Computed values

Crystal & Space group & System & Theory & Remark & Result & measured \\
\hline
C40 NbGe$_{2}$(22$\bar{4}$3) surface & - & - & DFT-r2SCAN & - & surface energy σ 1.59 J m-2 & - \\
α-MoTe$_{2}$ & - & - & DFT-r2SCAN & - & cell volume per atom 27.0 Å^3/atom & volume 24.96 Å³/atom (diffraction) \\
sodium niobium vanadium telluride Na$_{3}$Nb$_{2}$VTe$_{6}$ & P6$_{3}$/mcm & - & r2SCAN+rVV10 & - & net spin moment 0.00 Bohr magnetons per atom & - \\
gallium aluminum oxide GaAlO$_{3}$ & R$\bar{3}$ & temperature: 300 & Boltzmann equation in r2SCAN & - & direction-averaged lattice contribution to the thermal conductivity at room temperature from Boltzmann transport theory at the r2SCAN level 16.11 W/mK; lowest directional κ$_{L}$ at room temperature (r2SCAN) 15.4 W/mK; highest-to-lowest directional ratio of lattice thermal conductivity κ$_{l}$ at room temperature obtained by solving the BTE with r2SCAN force constants 1.14; mean relative phonon linewidth at room temperature (BTE, r2SCAN) 1.25 %; wave-like tunneling fraction of the lattice thermal conductivity at room temperature from the Boltzmann transport equation with r2SCAN 2.87 % & - \\
Nb2Ge & P4/nmm & - & DFT-PBEsol & - & heat of formation -0.42 eV atom⁻¹ & - \\
Ba3Al2TiO4(BO3)2F2 & Amm2 & - & DFT-r2SCAN & - & net spin moment 0.00 Bohr magnetons per atom & - \\
YSbO$_{3}$ & Pnma & - & r2SCAN+rVV10 & - & bulk modulus 116 GPa & - \\
Se$_{8}$S & C2 & - & r2SCAN+rVV10 & - & heat of formation 0.01 eV atom⁻¹ & - \\
hafnium osmium telluride HfOsTe & F$\bar{4}$3m & - & r2SCAN+rVV10 & - & crystal density 13.32 g/cm^3; signed distance to the hull of all other phases (positive above) 290 meV atom⁻¹; atomisation energy per atom 6.39 eV atom⁻¹; Fermi-level density of states 0.013 per eV per atom & - \\
MnSi$_{6}$C$_{5}$N$_{2}$ & Cmc2$_{1}$ & - & DFT-r2SCAN & - & elastic shear modulus 152 GPa; E 368 GPa & - \\
Li$_{4}$H$_{2}$Te$_{3}$ & P$\bar{3}$m1 & - & r2SCAN+D4 & - & computed E$_{g}$ 2.52 eV & - \\
molybdenum rhenium carbide MoRe$_{3}$C$_{2}$ & P$\bar{6}$m2 & - & DFT-r2SCAN & - & computed E$_{g}$ 0.00 eV & - \\
cesium gold bromide Cs$_{3}$AuBr & Ama2 & (031) face & r2SCAN+rVV10 & - & surface energy σ 0.19 J m-2 & - \\
potassium gold oxide KAuO$_{2}$ & Pmmm & (100) face & DFT-r2SCAN & - & ionisation energy 3.01 eV & - \\
Cu3GeS4 & Pmn21 & - & r2SCAN+rVV10 & - & bulk modulus 90 GPa & - \\
ruthenium beryllium silicide RuBe$_{2}$Si & P4/mmm & (001) face & DFT-PBEsol & - & surface energy σ 2.03 J m-2 & - \\
TmZr$_{2}$Pt$_{2}$AgSn$_{3}$ & P3m1 & - & DFT-HSE06 & 4f levels left out & computed E$_{g}$ 0.68 eV & - \\
fergusonite LuNbO$_{4}$(010) surface & C2/c & - & DFT-r2SCAN & - & ionisation energy 7.90 eV & - \\
Rb2SnTe4 & P21/c & (21-3) surface & r2SCAN+rVV10 & perhaps lowered by a distortion & surface energy σ 0.24 J m-2 & - \\
barium bismuth niobium oxide Ba$_{2}$BiNbO$_{6}$ & R$\bar{3}$ & (11$\bar{2}$0) face & DFT-r2SCAN & - & ionisation energy 5.64 eV & - \\
cesium gallium phosphide CsGaP & P4$_{2}$/mcm & - & DFT-r2SCAN & - & heat of formation -0.38 eV atom⁻¹ & - \\
lanthanum nickel hydride LaNiH$_{4}$ & Cmcm & (100) face, treated as non-magnetic & DFT-r2SCAN & - & surface energy σ 0.96 J m-2 & - \\
cesium cadmium telluride Cs$_{2}$Cd$_{3}$Te$_{4}$ & Pnma & - & r2SCAN+rVV10 & - & crystal density 5.37 g/cm^3; signed distance to the hull of all other phases (positive above) 11 meV atom⁻¹; atomisation energy per atom 2.59 eV atom⁻¹ & Cs2Cd3Te4 (phase not stated): density 5.54 g/cm³ \\
W$_{7}$GeSi$_{4}$ & P4/nmm & - & DFT-r2SCAN & - & bulk modulus 258 GPa & - \\